Calculated properties

Task: estimate the revPBE+D3(BJ) result for ordered Al0.75Ga0.25P in P-43m, #215.
Answer: mean atomic volume 19.8 Å³ per atom

Task: estimate the LDA result for ordered Sc0.5Al0.5N in P4/mmm, #123.
Answer: mean atomic volume 9.7 Å³ per atom

Q: What does MACE-MPA-0 (machine-learned potential) give for Ba2BiNbO6 in I4/m, #87 (remark: without LO-TO splitting)?
A: The ω_max(Γ) is 709 cm^-1.

Q: What does PBE+U give for Ta3NbV4O20 in Pm, #6?
A: The unit-cell edge length a is 7.069 Å, the unit-cell edge length b is 5.622 Å, the c-axis lattice parameter is 12.07 Å and the lattice parameter β (conventional cell) is 90.10 degrees.

Task: estimate the PBE result for WMo2VSe8 in Pmm2, #25 (remark: doubtful).
Answer: density of states within about 0.4 eV of the Fermi energy 0.283 states/eV per atom

Q: What does PBE+D3(BJ) give for WSnS2Te2 in Cm, #8?
A: The distance from tin to the closest atom in its first coordination shell is 2.546 Å and the maximum first-shell bond length around tin is 2.565 Å.

Task: estimate the PET-OMat-S (machine-learned potential) result for Cu2O in Pn-3m (+3% uniaxial strain along [111], other dimensions held) (remark: without LO-TO splitting).
Answer: ω_max(Γ) 601 cm^-1
Measurements on unstrained Cu2O (cuprite, Pn-3m) find a highest zone-centre phonon of 605 cm⁻¹ (single crystal, infrared reflectance with Kramers-Kronig transformation).

Task: estimate the HSE06@PBE result for Cs2Te3 in Cmc2_1, #36 (shear strain of +1.5% between the [100] and [010] directions).
Answer: theoretical bandgap 1.09 eV

Task: estimate the LDA result for Ag3Bi2SbS6 in P-3m1, #164 (pressurized to 3 GPa).
Answer: mean atomic volume 19.8 Å³ per atom

Task: estimate the PBE result for RuFe2Pd in P4/mmm, #123 (remark: doubtful).
Answer: density of states within about 0.4 eV of the Fermi energy 1.250 states/eV per atom and largest single-site spin moment (m_max) 2.852 μB

Task: estimate the PBEsol result for ordered In0.2Ga0.8Sb in R3m, #160.
Answer: mean atomic volume 29.8 Å³ per atom

Q: What does LAK give for AgLi7O4 in Cm, #8?
A: The theoretical min. direct gap is 2.934 eV.

Q: What does PET-OMat-S (machine-learned potential) give for VMnAl2B2 in Amm2, #38 (remark: without LO-TO splitting)?
A: The ω_max(Γ) is 891 cm^-1.

Q: What does PBE+U give for DyMnO3 in P63cm?
A: The mean atomic volume is 12.9 Å³ per atom.
When it is measured, the volume is 12.64 Å³/atom (diffraction).

Task: estimate the PBEsol result for SbTe4 in P4/mcc, #124 (remark: doubtful).
Answer: density of states within about 0.2 eV of the Fermi energy 0.349 states/eV per atom

Q: What does SCAN give for orthorhombic GeS?
A: The theoretical bandgap is 1.28 eV.
Experiment gives it a band gap of 1.65 eV.